DFT results

At the GGA-PBEsol level, 2H-WS2 (P63/mmc) shows a calculated E_g^dir of 1.658 eV. Experiment gives it a smallest direct gap of 1.97 eV (roughly, as the A exciton's energy, at an unstated temperature, by spectroscopic ellipsometry, on exfoliated multilayer flakes).

According to GGA-PBEsol, Pb3Ti2SnO9 (P4mm) (remark: doubtful) has a calculated E_g^dir of 2.277 eV.

According to PBE0@PBE, MgPbGe2N4 (Cm) (at 2 GPa) has a calculated E_g^dir of 3.101 eV.

At the PBE0@PBE level, CaF2 (P4/mmm) shows a calculated E_g^dir of 9.218 eV. In the lab, CaF2 (Fm-3m) shows a smallest direct gap of 12.1 eV (far-UV reflectance).

At the LDA (VWN) level, a sheet of W2Se3Te (-1% biaxial strain in its plane) shows a calculated E_g^dir of 1.451 eV.

At the GW (G0W0@PBE) level, GaAl2PAs2 (P3m1) (uniaxial strain ∥ [0001]: +1.5%) shows a calculated E_g^dir of 1.759 eV.

At the GGA-PBEsol level, ordered Mg0.25Zn0.75O (Cm) shows a calculated E_g^dir of 1.194 eV. Experiment gives Mg0.25Zn0.75O (alloy, wurtzite, P63mc) a band gap of 3.8 eV (film, 300 K, optical absorption).

At the HSE06@PBE level, SnS2 (Fd-3m) (+2.25% biaxial strain in (001), no Poisson relaxation) shows a calculated E_g^dir of 2.042 eV. When unstrained SnS2 (CdI2 type, P-3m1) is measured, the smallest direct gap is 2.88 eV (single crystal, forbidden direct transitions, optical absorption).

According to rVV10, 2H-WTe2 (uniaxial strain ∥ [1-100]: +1.5%) has a calculated E_g^dir of 0.858 eV.

According to GGA-PBEsol, CuAu-ordered GaP0.5As0.5 (P-4m2) (biaxially strained by -0.5% in the (001) plane) has a calculated E_g^dir of 0.697 eV. As measured, GaP0.5As0.5 (alloy, F-43m) has a smallest direct gap of 2.04 eV (polycrystal, 1e+17 carriers per cm³, 300 K, electroreflectance).

At the DFT-LDA level, GeSi5 (P3m1) shows a calculated E_g^dir of 1.313 eV.

At the GW (G0W0@PBE) level, ZrGeO4 (I-4m2) shows a calculated E_g^dir of 5.232 eV.